Calculated properties

TiWN (I4$_1$md, #109), P substituting for N, substitution level 1/10 | HSEsol | electronic density of states near the Fermi level (within about 0.4 eV) 0.388 states/eV per atom
HfPd14Ag (P4/mmm), neutral Pd vacancy (site 3 of 5), 32-atom cell | r2SCAN+SOC | electronic density of states near the Fermi level (within about 0.4 eV) 1.065 states/eV per atom
Zr2PtPdGa2 (P-6m2), (11-20) surface, 11.2 Å film | r2SCAN | work function 4.6 eV
SrRhNiSb$_2$ (P4/nmm, #129), (1 0 0)-oriented surface, t$_{film}$ = 6.7 Å | r2SCAN | mean nearest-neighbour (NN) spacing 2.693 Å | geometric slab thickness excluding atomic radii 4.880 Å | shortest interatomic distance 2.472 Å
IrRh$_3$ (I4/mmm, #139), (1 0 0)-oriented surface, t$_{film}$ = 9.5 Å | rev-vdW-DF2 | work function 5.5 eV
Cu8LiZn5 (C2/m) | HSE06 (remark: doubtful: it includes the strain energy of another functional's geometry) | mixing energy relative to Cu$_4$Zn$_3$ and Cu$_4$Li$_3$ in the Immm structure -18.88 meV per atom
In$_2$GaTe$_2$Se (I4mm, #107) | HISS | electronic density of states near the Fermi level (within about 0.2 eV) 0.380 states/eV per atom
CaPdMnGe$_2$ (I$\bar{4}$m2, #119), (1 0 0)-oriented surface, t$_{film}$ = 6.2 Å | r2SCAN | mean nearest-neighbour (NN) spacing 2.598 Å | geometric slab thickness excluding atomic radii 4.401 Å | shortest interatomic distance 2.447 Å
ordered Sc$_{0.5}$In$_{0.5}$N (P$\bar{4}$m2, #115), neutral F interstitial, 32-atom cell, chemical potentials of the pure elements | r2SCAN | formation enthalpy -1.2 eV
Ba$_2$Ag$_2$CoO$_2$Se$_2$ (I4/mmm, #139), (1 0 0)-oriented surface, t$_{film}$ = 6.0 Å | PBEsol+DMFT | largest screened d-shell local moment in the paramagnetic phase 2.730 μ_B | largest instantaneous d-shell magnetic moment 2.779 μ_B
Cs$_2$AsTe$_3$ (P2$_1$/c, #14) | PBEsol | calculated largest energy gap near the Fermi level 0.808 eV | calculated occupied-unoccupied gap 0.808 eV
BiSbOS2 (Cmc21) | GW (G0W0@r2SCAN) | calculated E$_g$ 1.6 eV
Cu8Si (I4/mmm), (110) surface, 16.0 Å film | HSE06 | work function 4.4 eV
MnFeSn$_4$ (I422, #97), (1 0 0)-oriented surface, t$_{film}$ = 12.9 Å | HSE06 (remark: doubtful: it includes the strain energy of another functional's geometry) | specific surface energy 0.8 J/m2
La$_3$Zn$_2$Ga (P4/mmm, #123) | MGGAC | electronic density of states near the Fermi level (within about 0.4 eV) 0.873 states/eV per atom
InSeS (P2$_1$/c, #14), neutral O interstitial, 24-site supercell | r2SCAN | greatest distance moved by any host atom 0.456 Å
Mg$_8$LaAg$_4$ (I4/mmm, #139), neutral vacancy on the Mg sublattice (14-fold site), 52-atom cell, chemical potentials of the pure elements | HSE06 (remark: doubtful: it includes the strain energy of another functional's geometry) | formation enthalpy 1.1 eV
TaVMoC$_2$ (R3m, #160), (11$\bar{2}$0)-oriented surface, t$_{film}$ = 6.0 Å | r2SCAN | work function 3.9 eV
Cu$_2$HgSiSe$_2$Te$_2$ (Fmm2, #42) | WC | calculated occupied-unoccupied gap 0.000 eV
V$_{12}$Al$_3$Ge (Pmmm, #47), Ga substituting for Al (site 2 of 2), substitution level 1/6 | HSE06 (remark: doubtful: the cell isn't fully relaxed) | electronic density of states near the Fermi level (within about 0.4 eV) 0.746 states/eV per atom
Mg$_2$ScZn (P4mm, #99) | BEEF-vdW | electronic density of states near the Fermi level (within about 0.4 eV) 0.714 states/eV per atom
MnPd$_4$Cu$_4$ (I4/mmm, #139) | HISS | net magnetization 0.5 μB per atom
Pt$_3$Zn$_2$ (R$\bar{3}$m, #166) | PBEsol | volume 14 Å^3/atom
ScIr2In (P4/mmm), Au substituting for Ir, 1 in 16 | HSEsol | electronic density of states near the Fermi level (within about 0.4 eV) 0.225 states/eV per atom
thiodithiazyl dichloride (P2$_1$, #4), free-standing 2D crystal, 3-layer | rVV10 | cleaving energy 0.4 J/m2
CoCr2Se4 (C2/m), (001) surface, 5.4 Å film | r2SCAN (remark: doubtful: the cells may differ in a second way, such as a distortion that only some of them made, so their differences needn't come from the stated change) | DOS spin polarization near E$_F$ 63.54 % | maximum site-projected spin moment 3.019 μ_B
RbAg$_3$Te$_2$ (C2/m, #12) | PBEsol | cell parameter a 17.22 Å | lattice parameter b 4.517 Å | cell length c 9.168 Å | mass density 6.709 g/cc | mean nearest-neighbour (NN) spacing 2.901 Å | lattice angle β of the conventional cell 112.7 deg; vs experiment: a = 17.546, b = 4.617, c = 9.165 Å (single crystal, single-crystal X-ray diffraction, on the paper's own axes)
SrLaIr2Ga2 (P-3m1) | r2SCAN | electronic density of states near the Fermi level (within about 0.2 eV) 0.637 states/eV per atom
BaPbHf$_2$O$_6$ (Imm2, #44) | HSE06 | calculated largest energy gap near the Fermi level 4.846 eV | calculated occupied-unoccupied gap 4.846 eV
strontium orthogermanate (P2$_1$/m, #11), (1 1 0)-oriented surface, t$_{film}$ = 7.9 Å | AM05 (remark: doubtful: it includes the strain energy of another functional's geometry) | specific surface energy 1.0 J/m2
VO (P4/nmm) | r2SCAN | cell parameter a 2.839 Å | cell length c 4.359 Å | mass density 6.328 g/cc | mean nearest-neighbour (NN) spacing 2.061 Å | shortest interatomic distance 2.061 Å; vs experiment: VO (Fm-3m): density = 5.76 g/cm³ (288 to 298 K)
Y$_2$CS (P6$_3$/mmc, #194), (11$\bar{2}$0)-oriented surface, t$_{film}$ = 7.3 Å | r2SCAN+rVV10 | calculated min. direct gap 1.322 eV